Simulation summary

Task: estimate the HSE06 result for Pb₅Si₃ (space group No. 6).
Answer: E_form 0.45 eV/atom

Q: What does HSE06 give for InAlB₂P₄ (space group No. 25) (under an applied pressure of 5 GPa)?
A: The cell parameter a is 3.470 Å, the b is 6.948 Å, the lattice parameter c is 5.320 Å, the mass density is 3.720 g/cm^3, the average nearest-neighbor distance is 2.110 Å and the minimum first-shell distance around B is 2.016 Å.

Q: What does PET-OMAD-S (machine-learned potential) give for BaLaCu2Zn2 (space group P-3m1) (remark: doubtful: it relaxed to a cell whose proportions differ from the given one's by over 8%)?
A: The G_VRH is 13.16 GPa, the Young's modulus E in the Hill approximation is 35.94 GPa, the elastic stiffness constant C11 is 72.69 GPa, the elastic stiffness constant C12 is 43.79 GPa, the elastic stiffness constant C13 is 29.12 GPa and the elastic stiffness constant C33 is 58.95 GPa.

Task: estimate the PET-OMat-S (machine-learned potential) result for RuCo₂Al₃ (space group No. 123).
Answer: average volume per atom 12.3 Å^3/atom

In experiments on SnSe2 (P-3m1), the volume is 25.64 Å³/atom (diffraction).
Q: What does vdW-DF3-opt1 give for tin(IV) selenide (space group No. 166)?
A: The average volume per atom is 26.5 Å^3/atom.

Q: What does SG4 give for LaY₄Au (space group No. 123)?
A: The density of electronic states g(E) within roughly 0.2 eV on either side of the Fermi level is 1.488 states/eV per atom.

Q: What does MACE-MPA-0 (machine-learned potential) give for In₃GaO₆ (space group No. 146)?
A: The lowest optical-branch frequency at the BZ center (negative for an imaginary mode) is 121.0 cm^-1.

Task: estimate the rMS-RPBEl result for Ag₂Cu₅ (space group No. 139).
Answer: calculated energy band gap 0.00 eV

Task: estimate the PBEsol result for TaPt₂Ni (space group No. 119).
Answer: intrinsic resistivity at 300 K 12.0 μΩ-cm

Q: What does HSE06 give for BaPtAlSn₂ (space group No. 44) (same cell size and shape as BaPtInSn₂)?
A: The calculated energy band gap is 0.00 eV.

Task: estimate the r2SCAN result for Ag₂Ga₂SeTe₃ (space group No. 5).
Answer: hole effective mass (harmonic mean over directions) 0.183 m₀ and highest Γ-point phonon frequency of the simulation cell 219.8 cm^-1

Task: estimate the HSE06+D3(BJ) result for InGaTeS₂ (space group No. 36).
Answer: electron effective mass m* 0.20 m₀

Q: What does HSE06 give for GaAlAs₂ (space group No. 160)?
A: The calculated smallest direct gap is 1.812 eV.

Task: estimate the LDA result for In6NP4As (space group R3) (+1% biaxial strain in the (0001) plane).
Answer: E_strained − E_unstrained 2.207 meV/atom and average in-plane normal stress (+ tensile, − compressive) 1.492 GPa

Q: What does BEEF-vdW give for Ca₂LaNbO₆ (space group No. 87)?
A: The highest Γ-point phonon frequency of the simulation cell is 767.4 cm^-1.

Task: estimate the r2SCAN result for calcium hexafluorotitanate (space group No. 225) (remark: without LO-TO splitting).
Answer: highest Γ-point phonon frequency 654 cm^-1

Q: What does HSE06 give for AlB₃N₄ (space group No. 8) (uniaxial strain ε = +1.6% along [100])?
A: The calculated smallest direct gap is 4.387 eV.

Q: What does r2SCAN+D3(BJ) give for Ba₂ZnSeO₆ (space group No. 225) (+2.4% biaxial strain in (001), no Poisson relaxation)?
A: The E_strained − E_unstrained is 11.58 meV/atom and the average in-plane normal stress (+ tensile, − compressive) is 5.537 GPa.

Q: What does r2SCAN give for InTiF₅ (space group No. 44)?
A: The average volume per atom is 19.1 Å^3/atom.

Q: What does PBEsol give for Cs₂HfBr₄I₂ (space group No. 139)?
A: The average volume per atom is 37.7 Å^3/atom.

Task: estimate the PBEsol result for Ca₂SnTe₃ (space group No. 164).
Answer: elastic stiffness constant C13 31.78 GPa, elastic stiffness constant C33 66.36 GPa, elastic stiffness constant C44 36.71 GPa, VRH Poisson's ratio 0.253, polycrystalline longitudinal sound velocity 3.836 km s⁻¹ and speed of sound (shear waves, polycrystal) 2.207 km s⁻¹

Q: What does r2SCAN give for wolframite-type gallium tantalate (biaxial ε∥ = +2.4%, (001) plane)?
A: The average volume per atom is 10.9 Å^3/atom.

Q: What does r2SCAN give for LuAu₅ (space group No. 216)?
A: The E_form is -0.41 eV/atom.

Q: What does EV93 give for CsKBrI (space group No. 160)?
A: The calculated energy band gap is 4.54 eV.